Computed values

| formula | symmetry | system | theory | remark | average volume per atom [Å^3/atom] | expt. |
|---|---|---|---|---|---|---|
| ordered In0.5Ga0.25Al0.25P | R3m, rhombohedral | - | SevenNet-0+D3(BJ) (machine-learned potential) | - | 23 | - |
| intermetallic MnAu4 | I4/m, tetragonal | - | PET-OMat-S (machine-learned potential) | - | 17 | - |
| zinc-blende CdS | - | (001) biaxial strain, ε = -1% | PET-OMat-S (machine-learned potential) | - | 26 | unstrained CdS (F-43m): volume = 24.81 Å³/atom (diffraction) |
| Heusler Co2MnGa | Fm-3m | - | CHGNet 0.3.0 (machine-learned potential) | - | 12 | - |
| intermetallic MoIr | R-3m, rhombohedral | (0001) biaxial strain, ε = +1.5% | SevenNet-0 (machine-learned potential) | - | 15 | unstrained MoIr (Pmma): volume = 14.64 Å³/atom (diffraction) |
| Fe2PtCo | Pmmm | - | EAM (force field) | - | 12 | - |
| In3Ga2P4As | R3m | at 4 GPa | PBE+D3 | - | 23 | - |
| ordered PtTe0.5Se1.5 | P2/m, monoclinic | (001) biaxial strain, ε = -1% | PBE+D3(BJ) | doubtful: it relaxed to a cell whose proportions differ from the given one's by over 8% | 21 | - |
| ordered Ba0.5Sr0.5HfO3 | P4/mmm, tetragonal | (001) biaxial strain, ε = -0.5% | PBEsol | - | 14 | - |
| ordered SrHf0.5Ti0.5O3 | P4/mmm, tetragonal | at p = 9 GPa | PBE | - | 13 | - |
| Bi2Te3 | R-3m | -0.5% biaxial strain in the (0001) plane | GFN1-xTB (tight binding) | - | 30 | unstrained Bi2Te3 (R-3m): volume = 33.87 Å³/atom (diffraction) |
| barium titanium lead oxide (Ba2TiPbO6) | P4/mmm, tetragonal | at p = 16 GPa | PBEsol | - | 13 | - |
| Ag | Fm-3m | - | PBEsol | - | 17 | volume = 17.05 Å³/atom (293 K, diffraction) |
| barium tin titanium oxide (Ba2SnTiO6) | P4/mmm, tetragonal | - | PBEsol | - | 13 | - |
| yttrium tantalum oxide (YTaO4) | I-4m2, tetragonal | - | r²SCAN | - | 15 | YTaO4 (P2/c): volume = 12.22 Å³/atom (diffraction) |
| Ba2Bi2O5 | P21/c | +2.4% biaxial strain in the (001) plane | PBE | - | 20 | - |